| Crystal | Space group | Theory | Bulk elastic modulus [GPa] | experiment |
|---|---|---|---|---|
| GaIrLiNb | No. 216 | r2SCAN+rVV10 | 188 | - |
| AuSbTe | No. 15 | r2SCAN+rVV10 | 38 | - |
| Cl2Zr | No. 194 | r2SCAN+D4 | 34 | - |
| Cl2NiO6 | No. 14 | r2SCAN+U | 24 | - |
| CuF6Ti | No. 13 | r2SCAN+U+rVV10 | 35 | - |
| NbPo3 | No. 63 | r2SCAN+rVV10 | 41 | - |
| Al4C10Zr7 | No. 164 | DFT (r2SCAN) | 211 | - |
| HSSc | No. 187 | DFT (r2SCAN) | 112 | - |
| Ge3MgN4 | No. 19 | r2SCAN+rVV10 | 133 | - |
| β-BMo | - | DFT (PBEsol) | 329 | BMo (I41/amd): bulk modulus 311 GPa (powder, angle-dispersive X-ray diffraction in a diamond anvil cell) |
| CuDyGa2Zn | No. 107 | DFT (PBEsol) | 97 | - |
| Zr8Ta3SbO26 | Pnc2 | DFT (r2SCAN) | 213 | - |
| BiCoO5P | No. 14 | r2SCAN+U | 89 | - |
| TeTl | No. 225 | r2SCAN+rVV10 | 41 | - |
| Ra6Pt2TlBi | P-6 | r2SCAN+rVV10 | 28 | - |
| Mg6N3P | No. 206 | DFT (r2SCAN) | 95 | - |
| Fe4Sb12Th | No. 204 | DFT (r2SCAN) | 99 | - |
| K2NaGaH2F4 | I4/mmm | r2SCAN+rVV10 | 46 | - |
| Ge3Rh5 | No. 55 | DFT (r2SCAN) | 183 | - |
| La3Si8Th | No. 115 | DFT (r2SCAN) | 88 | - |
| N4Si2Ta | No. 160 | DFT (r2SCAN) | 104 | - |
| Zr3TiSbTe3 | P-6m2 | DFT (r2SCAN) | 89 | - |
| Sc2HfB4N | R-3m | DFT (r2SCAN) | 218 | - |
| BeMg3Te4 | No. 215 | r2SCAN+rVV10 | 43 | - |